We ran GGA-PBEsol on Sn6Si3Ge (Imm2) and found that its cell volume per atom is 28.6 Å³/atom.
We ran HSE06 hybrid DFT on monoclinic Ti8Si2C3N (Cm) and found that its cell volume per atom is 12.3 Å³/atom.
When Mo3Cu (Pm-3n) is calculated with AM05, the cell volume per atom is 14.4 Å³/atom.
When monoclinic SrCaPd6Ga (Cm) is calculated with r2SCAN+rVV10, the cell volume per atom is 18.3 Å³/atom.
When orthorhombic H2HgNCl (Pmma) is calculated with rev-vdW-DF2, the cell volume per atom is 15.3 Å³/atom.
We ran rVV10 on monoclinic ZrVSe4 (P2/m) and found that its cell volume per atom is 23.3 Å³/atom.
When tetragonal Ti4CoRh (P4/mmm) is calculated with r2SCAN meta-GGA, the cell volume per atom is 14.7 Å³/atom.
We ran PET-OMat-S+D3(BJ) (machine-learned potential) on monoclinic ScClI2 (C2/m) and found that its cell volume per atom is 34.8 Å³/atom.
When tetragonal Fr5HF4 (I4/m) is calculated with r2SCAN meta-GGA, the cell volume per atom is 30.0 Å³/atom.
When hexagonal CoMg3Zn5 (P-62m) is calculated with r2SCAN meta-GGA, the cell volume per atom is 15.4 Å³/atom.
We ran MACE-MPA-0 (machine-learned potential) on Er (P63/mmc) and found that its cell volume per atom is 30.5 Å³/atom. As measured, it has a volume of 30.64 Å³/atom (diffraction).
When TaRu5Si4 (P4/mmm) is calculated with GGA-PBEsol, the cell volume per atom is 12.9 Å³/atom.
When Sc2Pd4ZnIn (R-3m) is calculated with PET-OMAD-S (machine-learned potential), the cell volume per atom is 16.2 Å³/atom.
We ran r2SCAN+D3(BJ) on cubic Rb2KRhF6 (Fm-3m) and found that its cell volume per atom is 17.4 Å³/atom. Experiment gives it a volume of 17.48 Å³/atom (diffraction).
We ran r2SCAN+rVV10 on CdSn2O2Br2 (C2/m) and found that its cell volume per atom is 22.4 Å³/atom.
We ran r2SCAN meta-GGA on Sc2Al3InTe8 (C2/m) and found that its cell volume per atom is 30.4 Å³/atom.